Computed values

Calculations on rock-salt VN (Fm-3m) with AM05 yield a c44 of 129.3 GPa, a Poisson's ratio (Voigt–Reuss–Hill average) of 0.283, a polycrystalline longitudinal sound velocity of 9.457 km s⁻¹, a transverse elastic wave velocity in the polycrystal of 5.202 km s⁻¹ and a Debye characteristic temperature from elastic data of 845.6 K. Experiment gives it a Debye temperature of 420 K (calorimetric). Experiment gives VN (Fm-3m) a Poisson's ratio of 0.256 (film, VRH average of measured elastic constants). Experiment gives VN (cubic, Fm-3m) a C44 of 138 GPa (epitaxial single-crystal film on MgO(001), 1.2 um thick, SAW velocity directional variation).
Calculations on a free-standing 2D crystal of Se1 Te1 W1 (biaxially strained in plane by +4.5%) with Stillinger-Weber (force field) yield a lowest optical phonon frequency at Γ (imaginary shown as negative) of 129.8 cm⁻¹.
Calculations on GaAlNP (P3m1) (-0.8% biaxial strain in the (0001) plane) with DFT (PBE) yield a calculated E_gap of 0.00 eV.
With DFT (LDA), we obtain for fluorite-type SiO2 a calculated smallest direct gap of 1.681 eV. Experimentally, SiO2 (P42/mnm) has an optical gap of 8.75 eV (single crystal, 290 K, optical absorption threshold).
Calculations on Nb1 Re1 S1 Se3 (P3m1, trigonal) with rev-vdW-DF2 yield a V/N of 20.3 Å3/atom.
Calculations on GeBiSb3Se7 (P3m1) with DFT (r2SCAN) (remark: doubtful: the gap is so narrow that the bands may be inverted) yield a directionally averaged hole effective mass (harmonic mean) of 0.129 mₑ.
Calculations on ordered MgS0.25Se0.75 (Pm, monoclinic) (-3.6% uniaxial deformation along [001]) with SevenNet-0 (machine-learned potential) yield an energy relative to the unstrained structure of 5.119 meV atom⁻¹ and a uniaxial stress (+ tensile, − compressive) of -1.701 GPa.
Calculations on Mg1 O2 Sn1 (Imma, orthorhombic) (+2% isotropic strain within the (001) plane) with vdW-DF-C09 yield an energy relative to the unstrained structure of 7.677 meV atom⁻¹ and an average in-plane normal stress (+ tensile, − compressive) of 3.744 GPa.
With HSE06@PBE, we obtain for Mg2CdCl6 (C2/m) a calculated smallest direct gap of 5.510 eV.
Calculations on Mg1 O6 Zn5 (P3m1, trigonal) (ε_biax = +3% in the (10-10) plane, all other strains zero) with rigid-ion Morse (force field) yield an energy relative to the unstrained structure of 18.59 meV atom⁻¹ and an average in-plane normal stress (+ tensile, − compressive) of 7.936 GPa.
Calculations on IrPt5GeSi5 (Pm) with DFT (PBE) yield an Ir-site bond length averaged over the 6 nearest neighbours of 2.483 angstrom.
With DFT (PBE), we obtain for Ag1 Li1 O1 (R3m, rhombohedral) a mass density of 5.891 g/cc, a ⟨dNN⟩ of 2.109 angstrom, an a-axis lattice constant of 3.227 angstrom and a lattice constant c of 49.07 angstrom.
With DFT (PBE), we obtain for La1 O6 Sc2 Y1 (P-6m2, hexagonal) a V/N of 14.5 Å3/atom.
Calculations on a sheet of HfSnSe2Te2 (+0.5% biaxial strain in its plane) with DFT (PBE) (remark: doubtful) yield a work function Φ of 5.30 eV.
With DFT (PBEsol), we obtain for La2ReO5 (P4/n) an electron effective mass m* of 1.03 mₑ.
Calculations on C1 Si1 (Cm, monoclinic) with DFT (PBEsol) (remark: doubtful: it includes the strain energy of another functional's geometry) yield a formation energy of 0.35 eV/atom. As measured, C1 Si1 (3C, F-43m) has a formation enthalpy of -62.7 kJ/mol (298 K).
Calculations on SnGe2O6 (C2) (+2.4% biaxial strain in the (001) plane, other dimensions held) with PET-OMat-S (machine-learned potential) yield an energy relative to the unstrained structure of 3.373 meV atom⁻¹ and an average in-plane normal stress (+ tensile, − compressive) of 1.387 GPa.
With PET-OMat-S (machine-learned potential), we obtain for ordered Sc0.5Al0.25Ga0.25N (Pmmm, orthorhombic) a polycrystalline shear modulus in the Voigt-Reuss-Hill approximation of 146.0 GPa, a Young's modulus E in the Hill approximation of 352.2 GPa, a Poisson's ratio (Voigt–Reuss–Hill average) of 0.206, a polycrystalline longitudinal sound velocity of 9.073 km s⁻¹, a transverse elastic wave velocity in the polycrystal of 5.519 km s⁻¹ and a Debye characteristic temperature from elastic data of 828.7 K.
With DFT (PBE), we obtain for Ge2 Ir1 Pt7 Si6 (Pm, monoclinic) a V/N of 15.6 Å3/atom.
With PBE+D3(BJ), we obtain for ordered In0.5Ga0.5Bi (P3m1, trigonal) a formation energy of 0.09 eV/atom.
With PET-OMat-S+D3(BJ) (machine-learned potential), we obtain for Na4Ag4SeSTe2 (I4mm) (+2.4% biaxial strain in the (001) plane) a V/N of 22.8 Å3/atom.
With GFN1-xTB (tight binding), we obtain for MoWS4 (P-6m2) (-1% biaxial strain in the (0001) plane) (remark: doubtful: it relaxed to a cell whose proportions differ from the given one's by over 8%) a V/N of 17.0 Å3/atom.
Calculations on CuAu-ordered Ga2PAs (P-4m2) (+1% biaxial strain in the (001) plane) with r2SCAN+rVV10 yield a calculated E_gap of 1.44 eV. Measurements on unstrained Ga2PAs (alloy, F-43m) find a band gap of 2.0 eV (300 K).
Calculations on K1 Nb2 O6 Sc1 (P4/mmm, tetragonal) with MACE-MPA-0 (machine-learned potential) yield a formation energy of -2.54 eV/atom.